Computed values

With HSE06 hybrid DFT, we obtain for PdSnTe2 (R-3m) a lowest optical phonon at the zone centre (negative if imaginary) of 76.00 cm⁻¹.
When Au3Cu (phase not stated) is measured, the formation enthalpy is -16.1 kJ/mol (298 K). Calculations on orthorhombic Au3Cu (Cmmm) with MS-PBEl (remark: doubtful: it includes the strain energy of another functional's geometry) yield an energy of formation of -0.01 eV per atom.
With MACE-MPA-0 (machine-learned potential), we obtain for In2Al4N3As3 (P3m1) a lowest optical phonon at the zone centre (negative if imaginary) of 43.72 cm⁻¹.
When unstrained HfO2 (tetragonal, P42/nmc) is measured, the density is 10 g/cm³. Calculations on ferroelectric orthorhombic hafnia (under biaxial strain of +1% in the (100) plane) with r2SCAN meta-GGA yield a lattice constant a of 5.212 Å, a lattice constant b of 5.081 Å, a lattice constant c of 5.110 Å, a density of 10.33 g/cm³, a mean distance to the nearest neighbour of 2.071 Å and a shortest distance from Hf to its first shell of neighbours of 2.043 Å.
Calculations on rhombohedral ordered Sn0.5Si0.125Ge0.375 (R3m) with DFT-LDA yield an energy of formation of 0.11 eV per atom.
Calculations on tetragonal WCu4 (I4/mmm) with LAK (remark: doubtful: it includes the strain energy of another functional's geometry) yield an energy of formation of 0.22 eV per atom.
With HISS, we obtain for Ba3PtO4 (I4/mmm) (remark: doubtful) a mean electron mass of 0.68 electron masses.
Calculations on Sr2PtAgN (P4/mmm) with HSE06 hybrid DFT (remark: without LO-TO splitting) yield a top optical phonon of 744 cm⁻¹.
When BeSe (F-43m) is measured, the highest zone-centre phonon is 501 cm⁻¹ (film, Raman scattering). Calculations on zinc-blende BeSe (F-43m) (+1% biaxial strain in the (001) plane) with DFT-LDA (remark: without LO-TO splitting) yield a top optical phonon of 514 cm⁻¹.
Calculations on trigonal ordered LiSe0.75S0.25 (P3m1) with HLE16 (remark: doubtful) yield a mean electronic relative permittivity of 5.153 and a long-wavelength refractive index (mean over directions) of 2.270.
Calculations on orthorhombic barium platinate (Cmcm) with r2SCAN meta-GGA (remark: without LO-TO splitting) yield a top optical phonon of 584 cm⁻¹.
Calculations on monoclinic Rb2AgTlI4 (P2/m) with r2SCAN meta-GGA (remark: without LO-TO splitting) yield a top optical phonon of 102 cm⁻¹.